Ga4AlAs3Sb2 [Cm]; SevenNet-l3i5 (machine-learned potential); cell volume per atom: 26.0 A^3/atom
tetragonal barium titanate [P4mm], (110)-plane biaxial strain: +1%; MACE-MPA-0+D3(BJ) (machine-learned potential); cell volume per atom: 13.2 A^3/atom [experimental value: unstrained BaTiO3 (P4mm): volume = 12.86 Å³/atom (diffraction)]
SRO [Imma]; r2SCAN meta-GGA; cell volume per atom: 12.1 A^3/atom [experimental value: SrRuO3 (Pnma): volume = 12.08 Å³/atom (diffraction)]
InY2N3 [Immm]; DFT (PBE); cell volume per atom: 14.2 A^3/atom
Ga5As2Sb3 [R3m]; DFT (PBEsol); cell volume per atom: 26.2 A^3/atom
NbHfCN [R3m], +1.5% uniaxial deformation along [1-100]; r2SCAN meta-GGA; cell volume per atom: 11.6 A^3/atom
Al3BiO6 [Pm]; DFT (PBE); cell volume per atom: 12.3 A^3/atom
Pb4AuNi [I422]; MACE-MPA-0 (machine-learned potential); cell volume per atom: 24.6 A^3/atom
Si3C [R3m]; DFT-LDA; cell volume per atom: 14.0 A^3/atom
Ni6FeMn [P4/mmm], (001)-plane biaxial strain: -3%; DFT (PBEsol); cell volume per atom: 10.4 A^3/atom
dinickel silicide [Fm-3m]; MACE-MPA-0 (machine-learned potential); cell volume per atom: 12.6 A^3/atom [experimental value: Ni2Si (P63/mmc): volume = 10.22 Å³/atom (diffraction)]
MoSnO4 [Cmmm], (001)-plane biaxial strain: +0.5%; MACE-MPA-0 (machine-learned potential); cell volume per atom: 12.4 A^3/atom
CuRh2P2I2 [F-43m]; MACE-MPA-0 (machine-learned potential); cell volume per atom: 22.1 A^3/atom
In3BP4 [P-43m], P = 1 GPa; GFN1-xTB (tight binding); cell volume per atom: 22.1 A^3/atom
strontium stannate [R-3], -3% uniaxial deformation along [0001]; MACE-MPA-0 (machine-learned potential); cell volume per atom: 15.0 A^3/atom [experimental value: unstrained SrSnO3 (Pnma): volume = 13.13 Å³/atom (diffraction)]
ordered Sn0.2Si0.8C [P3m1]; r2SCAN meta-GGA; cell volume per atom: 11.4 A^3/atom